First-principles data

HSE03 gives BaGeP (P-6m2) a theoretical band gap of 0.00 eV.
DFT (LDA) predicts that L12 CrPd3 (Pm-3m) (+6.75% shear strain between [110] and [001]) (remark: not the ground state) has a theoretical band gap of 0.00 eV.
HSE12 predicts that MoSi2-type Au2Al (-1% biaxial strain in the (001) plane) has a theoretical band gap of 0.00 eV. In the lab, unstrained Au2Al (phase not stated) shows a band gap of 0 eV (metallic, no gap).
DFT (LDA) predicts that gray selenium (+1.12% shear strain between [0001] and [1-100]) (remark: doubtful: it relaxed to a cell whose proportions differ from the given one's by over 8%) has a theoretical band gap of 0.19 eV. When unstrained Se (P3121) is measured, the band gap is 1.85 eV (300 K).
DFT-PBEsol predicts that BaMgAsH (P4/nmm) has a theoretical band gap of 1.13 eV.
HSE12s predicts that tetradymite-type Sb2SeTe2 (R-3m) (at 1 GPa) has a theoretical band gap of 0.18 eV. When Sb2SeTe2 (R-3m) at ambient pressure is measured, the band gap is 0.34 eV (296 K, optical transmission).
HSE06+D3(BJ) gives VMoS4 (Pm) (on the lattice of ZrMoS4) a theoretical band gap of 0.00 eV.
HISS predicts that RuRh3Al4 (P4/mmm) has a theoretical band gap of 0.00 eV.
DFT-HSE06 predicts that lutetium nickel borocarbide (LuNi2B2C) (I4/mmm) (+0.5% uniaxial strain along [001]) has a theoretical band gap of 0.00 eV. In the lab, unstrained LuNi2B2C (I4/mmm) shows a band gap of 0 eV (a metal, no gap).
LAK gives beta-Nb2N (P-31m) a theoretical band gap of 0.00 eV. When Nb2N (hexagonal, P63/mmc) is measured, the band gap is 0 eV (a metal, no gap).
DFT-r2SCAN predicts that Au2CdSnS3Te (Cm) has a theoretical band gap of 0.00 eV.
r2SCAN+D3(BJ)-ATM predicts that ZnHfO3 (R3c) (on the lattice of ZnGeO3) has a theoretical band gap of 4.81 eV.
HSE12 gives MnRuRhGe (F-43m) a theoretical band gap of 0.00 eV.
GW (G₀W₀@r2SCAN) gives LiScAuTl (F-43m) a theoretical band gap of 0.26 eV.
evGW@r2SCAN predicts that SrBi2TiO6 (R3) (at 4 GPa) has a theoretical band gap of 4.18 eV.
DFT-HSE06 gives magnesium metagermanate (MgGeO3) (R32) (on the lattice of MgSiO3) a theoretical band gap of 6.18 eV. Experiment gives unstrained MgGeO3 (Pbca) an optical gap of 5.68 eV (polycrystal, 295 K, diffuse reflectance).